[r²SCAN] cubic spinel Zn2GeO4 (Fd-3m): bulk modulus K = 195 GPa [measured: Zn2GeO4 (R-3): bulk modulus = 117.8 GPa (powder, 295 K, synchrotron X-ray diffraction in a diamond anvil cell)]
[r²SCAN] Fe-Au compound FeAu (P4/mmm): maximum local moment m_max = 3.21 μ_B, magnetisation μ0M = 1.21 T, unsigned degree of spin polarisation at EF = 51 %, energy by which FM order is favored over the best competing order = 47 meV per magnetic atom [measured: FeAu (P4/mmm): ordered moment = 2.5 μB (film, for Fe)]
[r2SCAN+rVV10] Ag2HgSiTe3Se (Cm): elastic shear modulus = 11 GPa, Young's modulus = 31 GPa
[r²SCAN] La-Pd-Zn compound La3Pd4Zn4 (Immm), (121) face: surface energy per unit area = 0.98 J m⁻²
[r2SCAN+rVV10] Bi2SbTe3 (P-3m1): formation enthalpy = -0.22 eV atom⁻¹
[r2SCAN+rVV10] Al2BiP (aluminum bismuth phosphide) (I-42d), (102) face: surface energy per unit area = 0.79 J m⁻²
[r²SCAN] Gd3Co2Ge4 (gadolinium cobalt germanide) (C2/m): maximum local moment m_max = 7.15 μ_B, magnetisation μ0M = 0.00 T, unsigned degree of spin polarisation at EF = 0.00 %, energy by which FM order is favored over the best competing order = -26 meV per magnetic atom
[r²SCAN] Ba4MgSi2N6 (Fddd): net spin moment = 0.00 Bohr magnetons per atom
[G0W0@r2SCAN (with r2SCAN's spin-orbit coupling added)] chalcopyrite AgInTe2: smallest direct bandgap in single-shot GW (G₀W₀) with spin–orbit effects = 0.81 eV, lowest direct bandgap relative to the fundamental bandgap (one-shot GW with spin-orbit interaction) = 0.00 eV
[r²SCAN] WOsB4 (tungsten osmium boride) (P-6m2): net spin moment = 0.00 Bohr magnetons per atom
[r²SCAN] NdCo12B6 (neodymium cobalt boride) (R-3m), (13-41) face: surface energy per unit area = 2.52 J m⁻²
[r²SCAN] Gd-Ni-Ga compound GdNi2Ga (Pnma): elastic shear modulus = 36 GPa, Young's modulus = 98 GPa